{"formula": "Ga5AlN4As2", "sg": "P3m1", "xc": "MACE-MPA-0 (machine-learned potential)", "remark": "without LO-TO splitting", "highest zone-center phonon [cm-1]": 519}
{"formula": "GaAlIn2Sb4", "sg": "Cm", "xc": "r²SCAN", "electron effective mass [m_e]": 0.03}
{"formula": "TaWGe₂Si₂", "sg": "Cmmm, No. 65", "xc": "MS-PBEl", "formation energy [eV/atom]": -0.20}
{"formula": "ScLa2Ga3", "sg": "P4/mmm", "xc": "WC", "density of states within about 0.2 eV of the Fermi level [states/eV per atom]": 0.611}
{"formula": "Zn5S2Te3", "sg": "R3m", "xc": "PET-OMat-S (machine-learned potential)", "elastic constant C44 [GPa]": 20.20, "Poisson's ratio (Hill average)": 0.294, "longitudinal speed of sound in a polycrystal [km/s]": 4.023, "transverse speed of sound in a polycrystal [km/s]": 2.172, "elastic Debye temperature [K]": 244.4}
{"formula": "ScZrRuIr", "sg": "F-43m", "xc": "AM05", "remark": "doubtful", "mean Fermi velocity [10⁵ m/s]": 3.611}
{"formula": "C15 CaAl2", "sg": "Fd-3m", "xc": "AM05", "volume [Å³/atom]": 20.8, "experimental value": "volume 21.49 Å³/atom (diffraction)"}
{"formula": "SiO2", "sg": "I-42d", "xc": "non-SCC DFTB (tight binding)", "volume [Å³/atom]": 14.1, "experimental value": "SiO2 (P3121): volume 12.58 Å³/atom (diffraction)"}
{"formula": "Ga₃VO₇", "sg": "R3m, No. 160", "case": "-1% biaxial strain in the (11-20) plane", "xc": "GGA-PBEsol", "energy relative to the unstrained cell [meV/atom]": 1.588, "mean in-plane stress, positive in tension [GPa]": -2.124}
{"formula": "Y₂PdCdAl₄", "sg": "Amm2, No. 38", "xc": "PET-OMat-S (machine-learned potential)", "remark": "without LO-TO splitting", "highest zone-center phonon [cm-1]": 364}
{"formula": "FrLiZnPo₂", "sg": "I4̄m2, No. 119", "xc": "HISS", "calculated band gap [eV]": 1.54}
{"formula": "Pd₆AgAu₃Sb₂", "sg": "Cm, No. 8", "xc": "GGA-PBEsol", "calculated band gap [eV]": 0.00}
{"formula": "SrMgCdInSn", "sg": "C2, No. 5", "xc": "r²SCAN", "density of states within about 0.4 eV of the Fermi level [states/eV per atom]": 0.236, "highest zone-centre vibration of the computed cell [cm⁻¹]": 220.4, "energy of mixing from SrMg2InSn and SrCd2InSn in the I4mm structure [meV/atom]": -11.10}
{"formula": "NiIrCo₂", "sg": "F222, No. 22", "xc": "LDA", "density of states within about 0.4 eV of the Fermi level [states/eV per atom]": 1.661, "spin polarisation near the Fermi level [%]": -15.98, "largest spin moment on one atom [μB]": 1.386}
{"formula": "Ti₂TaAl₃", "sg": "P3̄m1, No. 164", "xc": "GGA-PBEsol", "bulk modulus [GPa]": 127}
{"formula": "BaMgGa₃", "sg": "I4̄m2, No. 119", "xc": "r²SCAN", "lowest optical phonon at the zone centre (negative if imaginary) [cm⁻¹]": 82.97}
{"formula": "InAu2Al", "sg": "P4/mmm", "xc": "GGA-PBEsol", "volume [Å³/atom]": 18.2}
{"formula": "HfAg₅", "sg": "P4/mmm, No. 123", "case": "-1% biaxial strain in the (001) plane", "xc": "r²SCAN", "density of states within about 0.2 eV of the Fermi level [states/eV per atom]": 0.503, "energy relative to the unstrained cell [meV/atom]": 1.074, "mean in-plane stress, positive in tension [GPa]": -1.016}
{"formula": "InB3As2Sb2", "sg": "R3m", "xc": "LDA", "density of states within about 0.2 eV of the Fermi level [states/eV per atom]": 0.126}
{"formula": "Mg2CdZnO4", "sg": "Pmmm", "xc": "rVV10", "electron effective mass [m_e]": 0.20}
{"formula": "NaRbKAs", "sg": "F4̄3m, No. 216", "xc": "AM05", "lowest optical phonon at the zone centre (negative if imaginary) [cm⁻¹]": 18.10}
{"formula": "ScGa2AlN4", "sg": "P-4m2", "case": "-2% biaxial strain in the (110) plane", "xc": "MACE-MPA-0 (machine-learned potential)", "volume [Å³/atom]": 11.8}
{"formula": "Ti₂VMoN₂", "sg": "Imm2, No. 44", "xc": "MACE-MPA-0 (machine-learned potential)", "shear modulus (Hill average) [GPa]": 78.97, "Young's modulus (Hill average) [GPa]": 209.4, "Poisson's ratio (Hill average)": 0.326, "longitudinal speed of sound in a polycrystal [km/s]": 6.954, "transverse speed of sound in a polycrystal [km/s]": 3.535, "elastic Debye temperature [K]": 517.3}
{"formula": "ordered YSc₀.₅In₀.₅N₂", "sg": "Cmmm, No. 65", "case": "-1% uniaxial strain along [010]", "xc": "GGA-PBEsol", "remark": "without LO-TO splitting", "highest zone-center phonon [cm-1]": 623}
{"formula": "γ-H₂CdO₂", "case": "+2% biaxial strain in the (001) plane", "xc": "r²SCAN", "lattice constant a [Å]": 6.707, "lattice constant b [Å]": 10.43, "lattice constant c [Å]": 3.410, "density [g/cm³]": 4.805, "mean distance to the nearest neighbour [Å]": 1.231, "shortest distance from Cd to its first shell of neighbours [Å]": 2.264, "experimental value": "H2CdO2 (Cm): b = 10.223 Å (X-ray diffraction, on the paper's own axes); unstrained H2CdO2 (γ, monoclinic Im, Cm): density 4.908 g/cm³ (powder, X-ray density)"}
{"formula": "Ca4TaNbN6", "sg": "C2", "xc": "HSE", "bulk modulus [GPa]": 126}
{"formula": "MnOsAl", "sg": "P4/nmm, No. 129", "case": "-2% uniaxial strain along [100]", "xc": "PET-OMat-S (machine-learned potential)", "lowest optical phonon at the zone centre (negative if imaginary) [cm⁻¹]": 106.8}
{"formula": "La₃AuS₆", "sg": "P1̄, No. 2", "case": "-2.4% biaxial strain in the (001) plane", "xc": "PET-OMat-S (machine-learned potential)", "remark": "without LO-TO splitting", "highest zone-center phonon [cm-1]": 342}
{"formula": "Ga₄Al₂BP₇", "sg": "R3m, No. 160", "xc": "PET-OMAD-S (machine-learned potential)", "elastic constant C44 [GPa]": 41.82, "Poisson's ratio (Hill average)": 0.270, "Vickers hardness (empirical estimate) [GPa]": 7.043, "longitudinal speed of sound in a polycrystal [km/s]": 6.493, "transverse speed of sound in a polycrystal [km/s]": 3.644, "elastic Debye temperature [K]": 453.1}
{"formula": "ordered InTe₀.₂₅Se₀.₅S₀.₂₅", "sg": "Cm, No. 8", "xc": "PET-MAD-S 1.6+D3(BJ) (machine-learned potential)", "volume [Å³/atom]": 29.9}
{"formula": "AlNi₂Cu₃", "sg": "P6/mmm, No. 191", "xc": "HSE12s", "bulk modulus [GPa]": 132}
{"formula": "TiCoSi", "sg": "P6₃mc, No. 186", "xc": "r²SCAN", "resistivity times mean free path, ρλ (along c) [10⁻¹⁶ Ω m²]": 10.32}